Calculated properties

Compound & Space group & System & Method & Remark & Result & experiment \\
\hline
HfAuIn & F$\bar{4}$3m & - & PET-OMat-S (machine-learned potential) & - & bulk modulus B$_{0}$ 113 GPa & - \\
Y$_{6}$MoO$_{12}$ & R$\bar{3}$ & +1.5% [11$\bar{2}$0]/[1$\bar{1}$00] shear strain & HSE & - & theoretical min. direct gap 3.710 eV & - \\
Mo2NbIr & P42/mmc & - & HSE & doubtful: it includes the strain energy of another functional's geometry & E$_{f}$ -0.2 eV per atom & - \\
magnesium gold nitride (Mg₃AuN) & Pm-3m & - & PET-OMAD-S (machine-learned potential) & - & polycrystalline shear modulus in the Voigt-Reuss-Hill approximation 48.97 GPa; isotropic Young's modulus in the Voigt–Reuss–Hill (VRH) scheme 123.5 GPa; elastic stiffness constant C$_{11}$ 146.2 GPa; elastic stiffness constant C$_{12}$ 55.95 GPa; elastic stiffness constant C$_{44}$ 51.71 GPa; ν$_{H}$ 0.261 & - \\
HfAgGa & P$\bar{6}$m2 & - & rev-vdW-DF2 & without LO-TO splitting & highest phonon wavenumber at q = 0 (without LO–TO splitting) 211 cm^-1 & - \\
MgYNO & P4/mmm & - & r²SCAN & - & CBM effective mass 0.30 m0 & - \\
Ga3AlP2Bi2 & P3m1 & - & PET-MAD-S 1.6 (machine-learned potential) & - & bulk modulus B$_{0}$ 55 GPa & - \\
Ti2V2Ir & I4/mmm & - & MACE-MPA-0 (machine-learned potential) & - & elastic stiffness constant C$_{44}$ 55.73 GPa; ν$_{H}$ 0.338; aggregate compressional wave velocity V$_{P}$ 5.536 km/s; isotropic aggregate V$_{S}$ 2.738 km/s; elastic Debye temperature θ$_{D}$ 374.0 K & - \\
ordered BeZnS$_{1.25}$Se$_{0.75}$ & R3m & - & r²SCAN & - & volume per atom 18 Å³/atom & - \\
ordered Sn$_{0.4}$Ge$_{0.6}$Se$_{0.2}$Te$_{0.8}$ & R3m & -2.4% (11$\bar{2}$0) biaxial strain, out-of-plane dimension fixed & TM & doubtful: the gap is so narrow that the bands may be crossed or inverted & theoretical min. direct gap 0.337 eV & - \\
chalcopyrite CuAlSe2 & I-42d & -1% biaxial strain in the (100) plane & SevenNet-0 (machine-learned potential) & - & volume per atom 22 Å³/atom & unstrained CuAlSe2 (I-42d): volume = 21.54 Å³/atom (diffraction) \\
Al$_{2}$SiSe & I$\bar{4}$2d & - & GGA-PBEsol & - & volume per atom 23 Å³/atom & - \\
MgGe$_{2}$O$_{5}$ & Cmcm & - & LDA & - & CBM effective mass 0.30 m0 & - \\
Hf$_{3}$In$_{2}$Al & P4/mmm & - & HSEsol & - & density of states N(E) averaged over approximately E$_{F}$ ± 0.2 eV 0.529 states/eV per atom & - \\
NaCd$_{2}$GaSe$_{4}$ & I$\bar{4}$ & - & r2SCAN+rVV10 & doubtful: it includes the strain energy of another functional's geometry & E$_{f}$ -0.8 eV per atom & - \\
NaYSe$_{2}$ & P$\bar{3}$m1 & fixed NaInSe$_{2}$ cell & HSE & - & theoretical band gap 2.5 eV & - \\